Benchmark for Tm8CoIn3 (P63mc)

### Lattice constant c
| source | value | notes |
|---|---|---|
| PBE | 6.928 Å | calculated |
| expt. | 6.846 Å | X-ray powder diffraction |

### Lattice constant a
| source | value | notes |
|---|---|---|
| PBE | 10.23 Å | calculated |
| expt. | 10.186 Å | X-ray powder diffraction |